{"compound": "YBe2Al2", "space_group": "I4/mmm, No. 139", "method": "PBEsol, at 300 K with vibrations", "vibrationally corrected PBEsol equilibrium volume at 300 K [Å³/atom]": 15.62}
{"compound": "TiTaB4", "space_group": "Immm, No. 71", "method": "PBEsol, at 300 K with vibrations", "vibrationally corrected PBEsol equilibrium volume at 300 K [Å³/atom]": 8.79}
{"compound": "LaCr2B6", "space_group": "Immm, No. 71", "method": "PBEsol, at 300 K with vibrations", "vibrationally corrected PBEsol equilibrium volume at 300 K [Å³/atom]": 9.47}
{"compound": "Li6AuZn", "space_group": "Pm-3, No. 200", "method": "PBEsol, at 300 K with vibrations", "vibrationally corrected PBEsol equilibrium volume at 300 K [Å³/atom]": 16.31}
{"compound": "LuNiB4", "space_group": "Cmmm, No. 65", "method": "PBEsol, at 300 K with vibrations", "vibrationally corrected PBEsol equilibrium volume at 300 K [Å³/atom]": 9.14}
{"compound": "ordered Ga0.125Al0.875", "space_group": "P4/mmm, No. 123", "method": "PBEsol, at 300 K with vibrations", "vibrationally corrected PBEsol equilibrium volume at 300 K [Å³/atom]": 16.64}
{"compound": "Ba2TaNb4O9", "space_group": "P4/mmm, No. 123", "method": "PBEsol, at 300 K with vibrations", "vibrationally corrected PBEsol equilibrium volume at 300 K [Å³/atom]": 13.24}
{"compound": "MgRuB", "space_group": "Fddd", "method": "PBEsol, at 300 K with vibrations", "vibrationally corrected PBEsol equilibrium volume at 300 K [Å³/atom]": 13.03}
{"compound": "BaSeO4", "space_group": "I41/a, No. 88", "method": "PBEsol, at 300 K with vibrations", "vibrationally corrected PBEsol equilibrium volume at 300 K [Å³/atom]": 15.85, "lab value": "BaSeO4 (Pnma): volume 15.65 Å³/atom (diffraction)"}
{"compound": "ErMgTl", "space_group": "P-62m, No. 189", "method": "PBEsol, at 300 K with vibrations", "vibrationally corrected PBEsol equilibrium volume at 300 K [Å³/atom]": 24.50}
{"compound": "Sr4Bi3", "space_group": "I-43d, No. 220", "method": "PBEsol, at 300 K with vibrations", "vibrationally corrected PBEsol equilibrium volume at 300 K [Å³/atom]": 36.74, "lab value": "volume 36.81 Å³/atom (diffraction)"}
{"compound": "Pr2MgGe2", "space_group": "P4/mbm, No. 127", "method": "PBEsol, at 300 K with vibrations", "vibrationally corrected PBEsol equilibrium volume at 300 K [Å³/atom]": 24.49, "lab value": "volume 24.42 Å³/atom (diffraction)"}
{"compound": "Mg2Zn2Mo5N9", "space_group": "R3m, No. 160", "method": "PBEsol, at 300 K with vibrations", "vibrationally corrected PBEsol equilibrium volume at 300 K [Å³/atom]": 9.93}
{"compound": "ScAlSi", "space_group": "Cmcm, No. 63", "method": "PBEsol, at 300 K with vibrations", "vibrationally corrected PBEsol equilibrium volume at 300 K [Å³/atom]": 17.12}
{"compound": "BaC6", "space_group": "P6/mmm, No. 191", "method": "PBEsol, at 300 K with vibrations", "vibrationally corrected PBEsol equilibrium volume at 300 K [Å³/atom]": 12.26}
{"compound": "LaCu6P2", "space_group": "P4/mmm, No. 123", "method": "PBEsol, at 300 K with vibrations", "vibrationally corrected PBEsol equilibrium volume at 300 K [Å³/atom]": 14.36}
{"compound": "cubic double perovskite Ba2ZnWO6", "method": "PBEsol, at 300 K with vibrations", "vibrationally corrected PBEsol equilibrium volume at 300 K [Å³/atom]": 13.37, "lab value": "volume 13.37 Å³/atom (diffraction)"}
{"compound": "Sc4Ir7Si6", "space_group": "Im-3m", "method": "PBEsol, at 300 K with vibrations", "vibrationally corrected PBEsol equilibrium volume at 300 K [Å³/atom]": 15.08}
{"compound": "Tc3As7", "space_group": "Im-3m, No. 229", "method": "PBEsol, at 300 K with vibrations", "vibrationally corrected PBEsol equilibrium volume at 300 K [Å³/atom]": 16.63}
{"compound": "La3DyC8", "space_group": "P4/mmm, No. 123", "method": "PBEsol, at 300 K with vibrations", "vibrationally corrected PBEsol equilibrium volume at 300 K [Å³/atom]": 15.93}
{"compound": "antiperovskite Nd3PbN", "space_group": "Pm-3m", "method": "PBEsol, at 300 K with vibrations", "vibrationally corrected PBEsol equilibrium volume at 300 K [Å³/atom]": 24.79}
{"compound": "HgPb5Bi2", "space_group": "I4/mmm, No. 139", "method": "PBEsol, at 300 K with vibrations", "vibrationally corrected PBEsol equilibrium volume at 300 K [Å³/atom]": 30.29}
{"compound": "TbTl9", "space_group": "Cmmm, No. 65", "method": "PBEsol, at 300 K with vibrations", "vibrationally corrected PBEsol equilibrium volume at 300 K [Å³/atom]": 28.15}
{"compound": "RbB6", "space_group": "Pm-3m, No. 221", "method": "PBEsol, at 300 K with vibrations", "vibrationally corrected PBEsol equilibrium volume at 300 K [Å³/atom]": 11.07}
{"compound": "Cr4AlB4", "space_group": "Immm, No. 71", "method": "PBEsol, at 300 K with vibrations", "vibrationally corrected PBEsol equilibrium volume at 300 K [Å³/atom]": 8.84}
{"compound": "ThRu2P2", "space_group": "P-3m1", "method": "PBEsol, at 300 K with vibrations", "vibrationally corrected PBEsol equilibrium volume at 300 K [Å³/atom]": 17.76}
{"compound": "Be2SiC2", "space_group": "P42/nmc, No. 137", "method": "PBEsol, at 300 K with vibrations", "vibrationally corrected PBEsol equilibrium volume at 300 K [Å³/atom]": 8.29}
{"compound": "NiSi2P3", "space_group": "Imm2, No. 44", "method": "PBEsol, at 300 K with vibrations", "vibrationally corrected PBEsol equilibrium volume at 300 K [Å³/atom]": 17.10}